dihafnium nitride (Hf₂N) (space group Pnnm), (001) surface, 8.0 Å slab by PBEsol => electron work function 3.4 eV
Fe₂MnNi₃ (space group P4/nmm), (100) surface, 7.0 Å slab by LDA => electron work function 4.5 eV
W3RuIr2 (space group P4/mmm), (101) surface, 5.4 Å film by TM => electron work function 4.6 eV
Pd₃Ta₂ (space group I4/mmm), (110) surface, 6.0 Å slab by r²SCAN+SOC => electron work function 4.4 eV
Pb₃S₄Sn (space group C2/m), (010) surface, 6.2 Å slab by PBEsol (remark: doubtful) => electron work function 3.8 eV
CuGa₃Ti₃ (space group C2/m), (100) surface, 9.8 Å slab by HSE06 => electron work function 3.8 eV
GST124 (GeSb₂Te₄) (space group R-3m), (10-11) surface, 3.7 Å slab by LDA => electron work function 5.1 eV
AgSn₄ (space group P4/nbm), (101) surface, 6.6 Å slab by HSE06 => electron work function 4.2 eV
Mo₂TaW (space group Imm2), (010) surface, 6.7 Å slab by r2SCAN => electron work function 4.8 eV
CoSiTi (space group P2₁/m), (010) surface, 5.5 Å slab by PBEsol => electron work function 4.6 eV
ScRh3 (space group Pm-3m), (111) surface, 6.7 Å film by r²SCAN+SOC => electron work function 4.4 eV
Ni₂P₂Yb (space group I4/mmm), (100) surface, 5.8 Å slab by HSE06 => electron work function 3.9 eV
CoRhSi₂Sr (space group I-4m2), (100) surface, 8.0 Å slab by HSE06 => electron work function 3.8 eV
TiW₄ (space group I4/m), (101) surface, 8.6 Å slab by r²SCAN+SOC => electron work function 4.0 eV
orthorhombic nickel germanide, (001) surface, 5.7 Å slab by r2SCAN => electron work function 4.5 eV
Mg2Ga2Al3 (space group C2/m), (100) surface, 4.7 Å film by LDA => electron work function 4.2 eV
Ag₂BPd₆ (space group Fm-3m), (111) surface, 18.5 Å slab by r²SCAN+SOC => electron work function 4.9 eV
CoFeTe₄ (space group P2/m), isolated sheet, 2-layer stack by r²SCAN+rVV10 => electron work function 4.9 eV
Ta₂W, film, in (001) orientation,, ca. 10 Å thick, outermost tantalum exchanged for titanium by r2SCAN => electron work function 3.2 eV
CsCl-type CoSc, (110) surface, 10.9 Å slab by HSE06 => electron work function 4.2 eV
Cu₂MgZn₄ (space group R-3m), (0001) surface, 18.5 Å slab by mBEEF => electron work function 4.0 eV
Ni₄P₂Ti (space group P4₂/mnm), (001) surface, 3.5 Å slab by r²SCAN+rVV10 => electron work function 4.8 eV
Al₂NbTa₂, film, in (100) orientation,, about 14 Å thick, orientation given in the ordered crystal's axes, with gallium in place of the outermost aluminum by PBEsol => electron work function 4.5 eV
tetragonal iron disilicide, (110) surface, 7.6 Å slab by HISS => electron work function 4.9 eV; vs measured: FeSi2 (Cmce): work function 4.7 eV (film, ultraviolet photoelectron spectroscopy)